Simulation summary

1. TaSnSe4 (space group P-3m1): vdW-DF (remark: doubtful: it includes the strain energy of another functional's geometry) E$_{f}$ -0.3 eV atom⁻¹
2. Co$_{2}$GdGeSi (space group I4mm, no. 107): MACE-MPA-0 (machine-learned potential) V/N 16 A^3/atom
3. Cd$_{5}$SSe$_{2}$Te$_{2}$ (space group R3m, no. 160), under uniaxial strain of -1% in the [0001] direction: GGA-PBE average strain perpendicular to the loading direction 0.298 %
4. Co$_{5}$Ge$_{2}$Si$_{3}$ (space group C2/m, no. 12): MACE-MPA-0 (machine-learned potential) V/N 11 A^3/atom
5. CGeSnV (space group P3m1, no. 156): PET-OMat-S (machine-learned potential) (remark: not the ground state) softest optical mode frequency at q = 0 (negative if unstable) 48.66 cm^-1
6. CoRu (space group P3m1, no. 156): MACE-MPA-0 (machine-learned potential) V/N 13 A^3/atom
7. LiIn (space group Fd-3m): SevenNet-l3i5 (machine-learned potential) E$_{f}$ -0.3 eV atom⁻¹
8. ClGa$_{2}$Sb (space group P$\bar{6}$m2, no. 187): MACE-MPA-0 (machine-learned potential) (remark: doubtful: it includes the strain energy of another functional's geometry) E$_{f}$ -0.3 eV atom⁻¹
9. Pb4SnTe5 (space group I4/mmm): GGA-PBE softest optical mode frequency at q = 0 (negative if unstable) -39.79 cm^-1
10. O$_{2}$Si (space group P6$_{3}$22, no. 182): PBE0 calculated direct gap E$_{g}$,dir 8.051 eV [measured: O2Si (P42/mnm): optical gap = 8.75 eV (single crystal, 290 K, optical absorption threshold)]
11. C$_{3}$Ge$_{2}$Si$_{5}$ (space group I$\bar{4}$m2, no. 119), +3% biaxial (001) strain at constant perpendicular cell length: DFT-LDA DOS within ~0.2 eV of E$_{F}$ 0.142 states/eV per atom
12. Ba$_{2}$O$_{6}$RuTi (space group P4/mmm, no. 123), (001) plane strained biaxially by -1%: GGA-PBEsol V/N 12 A^3/atom
13. 3C-CSi, under uniaxial strain of +1% in the [001] direction: r2SCAN meta-GGA strain energy E$_{s}$ 1.114 meV atom⁻¹, tension-positive uniaxial stress 3.545 GPa
14. La2ScAlO6 (space group P4/mmm): LDA (VWN) calculated E$_{gap}$ 2.9 eV
15. Zr3N4 (space group Fd-3m): GGA-PBE calculated direct gap E$_{g}$,dir 0.786 eV [measured: Zr3N4 (cubic (c-Zr3N4), I-43d): band gap = 1.6 eV]
16. InO$_{4}$P (space group Pnma, no. 62): r2SCAN meta-GGA longest In–neighbour distance in the first coordination sphere 2.289 Å